First-principles data

When β-SiC(1 1 0) surface (7.7-Å-thick slab passivated with hydrogen) is calculated with HSE06@PBE, the calculated band gap is 3.04 eV. Experiment gives bulk SiC (3C, F-43m) a band gap of 2.36 eV (300 K). When the (100) surface of TiNbO4 (I-4m2) (7.9 Å film) is calculated with PBE, the mean nearest-neighbour distance is 1.889 Å, the z<sub>max</sub> − z<sub>min</sub> of the slab's atomic positions is 6.233 Å and the smallest interatomic separation is 1.800 Å. We ran PBE on GeSi<sub>4</sub>C(0 1 0) surface (Cm) (thickness t = 7.2 Å) and found that its surface energy is 1.18 J m-2. When the Au<sub>Ni</sub> defect (site 1 of 2) in Ni<sub>3</sub>CoSi<sub>8</sub> (Cmmm) (1/6 substitution) is calculated with PBE, the substitution energy E<sub>sub</sub> is 2.40 eV. When In<sub>3</sub>AlSb<sub>3</sub>As (R3m) is calculated with PBEsol, the G<sub>VRH</sub> is 22.22 GPa, the isotropic Young's modulus in the Voigt–Reuss–Hill (VRH) scheme is 57.53 GPa, the highest Gamma-point phonon wavenumber of the calculated cell is 303.5 cm⁻¹, the energy relative to the composition-weighted average of In<sub>4</sub>Sb<sub>3</sub>As and Al<sub>4</sub>Sb<sub>3</sub>As in their P-43m forms is 5.790 meV/atom, the ν (Hill average) is 0.295 and the H<sub>V</sub> (empirical estimate) is 3.355 GPa. When CaBaH<sub>4</sub>Ge<sub>2</sub>O<sub>8</sub> (I-4) is calculated with WC, the calculated band gap is 4.19 eV. When the (11-20) surface of MgZnSe2 (R3m) (4.1 Å film) is calculated with PBE, the mean nearest-neighbour distance is 2.428 Å, the z<sub>max</sub> − z<sub>min</sub> of the slab's atomic positions is 2.569 Å and the smallest interatomic separation is 2.396 Å. When Si4C2SnGe (Pm) is calculated with PBE, the crystal density is 3.997 g/cm^3, the mean nearest-neighbour distance is 2.059 Å, the lattice constant a is 5.141 Å, the unit-cell edge length b is 3.635 Å, the lattice parameter c is 7.285 Å and the lattice angle β of the conventional cell is 90.36 degrees. When a neutral Sn-on-Ge antisite in HfSnGe2O8 (C222) (36-atom cell) is calculated with TPSS, the calculated largest energy gap near the Fermi level is 2.180 eV and the calculated energy gap between occupied and unoccupied states is 2.180 eV. We ran GLLB-SC on Ge<sub>4</sub>SnSiN<sub>8</sub> (I-4) (remark: doubtful) and found that its hole effective mass (harmonic mean over directions) is 1.699 m0. We ran PBE on LaRu2P2 (I4/mmm) and found that its lattice constant a is 4.050 Å, its lattice parameter c is 10.88 Å, its crystal density is 7.504 g/cm^3, its mean nearest-neighbour distance is 2.522 Å and its smallest interatomic separation is 2.338 Å. In the lab, it shows a = 4.025, c = 10.662 Å (ThCr2Si2-type tetragonal, powder X-ray diffraction). We ran HSE06@PBE on ZrO<sub>2</sub>(1 0 0) surface (P4<sub>2</sub>/nmc) (thickness t = 5.4 Å) and found that its IP is 5.88 eV.